B2NP (P-3m1); WC; density of electronic states g(E) within roughly 0.2 eV on either side of the Fermi level: 0.282 states/eV per atom; mean magnitude of the group velocity on the Fermi surface: 9.788 10⁵ m/s
WMoTe4, nanosheet; DFT-r2SCAN (remark: doubtful: it includes the strain energy of another functional's geometry); ΔEf: -0.19 eV atom⁻¹
PdAuSn8 (C222); DFT-PBEsol (remark: doubtful); density of electronic states g(E) within roughly 0.2 eV on either side of the Fermi level: 0.421 states/eV per atom
ZrS2, nanosheet, uniaxially strained by +1.5% along a shortest lattice vector, transverse dimensions unchanged; PBE0@PBE; calculated band gap Eg: 2.92 eV
NbTiN2 (P4/mmm); SevenNet-0 (machine-learned potential); mean atomic volume: 10.4 Å³ per atom
Fe2PtNi9 (Cmmm), +1.6% uniaxial strain along [100]; DFT-PBEsol; density of electronic states g(E) within roughly 0.4 eV on either side of the Fermi level: 1.098 states/eV per atom; spin polarisation of the electronic states near the Fermi level: -50.65 %; largest local magnetic moment (spin contribution): 2.824 Bohr magnetons; energy difference ΔE with respect to the unstrained lattice: 2.018 meV atom⁻¹; σ (uniaxial, tension positive): 3.916 GPa
Cu2FeSnS4 (Fmm2), uniaxial [100] strain of +1.5%; DFT-PBEsol; longest Fe–X distance (X = first-shell neighbor): 2.249 Å; mean transverse strain ε_trans: -0.511 %
BiTe (P-3m1), -2% biaxial strain in the (0001) plane; GFN1-xTB (tight binding); energy difference ΔE with respect to the unstrained lattice: 3.954 meV atom⁻¹; average in-plane normal stress (+ tensile, − compressive): -1.023 GPa
Mn2PtNi5 (Cmmm); MACE-MPA-0 (machine-learned potential); K0: 192 GPa
HfRuN2 (P-6m2); optB88-vdW; density of electronic states g(E) within roughly 0.2 eV on either side of the Fermi level: 0.700 states/eV per atom; mean magnitude of the group velocity on the Fermi surface: 2.720 10⁵ m/s
K14Co2O9 (P-3); PBE+U; calculated Eg sampled on the k-grid (possibly larger than the full-zone gap, set to 0 when less than 0.1 eV): 0.96 eV
NbWMo2S8 (Imm2), under biaxial strain of -1.5% in the (010) plane; PBE+D3(BJ); energy difference ΔE with respect to the unstrained lattice: 7.417 meV atom⁻¹; average in-plane normal stress (+ tensile, − compressive): -4.387 GPa
fluorite-type CoSi2 (Fm-3m), under biaxial strain of -1% in the (111) plane; DFT (LDA); lowest zone-centre optic mode frequency (negative when imaginary): 349.1 1/cm
CsCl-type RbBr (Pm-3m); DFT-r2SCAN (remark: without LO-TO splitting); highest phonon wavenumber at q = 0 (without LO–TO splitting): 80 1/cm; vs expt.: RbBr (Fm-3m): highest zone-centre phonon = 88 cm⁻¹ (film, far-infrared transmission)
Ca3GeS (Imma), -4.5% uniaxial strain along [010], other dimensions held; DFT-r2SCAN; ⟨dNN⟩: 2.728 Å; minimum distance from Ca to its nearest neighbors: 2.678 Å; longest Ca–X distance (X = first-shell neighbor): 2.880 Å
CaCu5-type LaNi5 (P6/mmm); DFT-PBEsol; ΔEf: -0.27 eV atom⁻¹; vs expt.: formation enthalpy = -161.4 kJ/mol (298 K, Al solution calorimetry)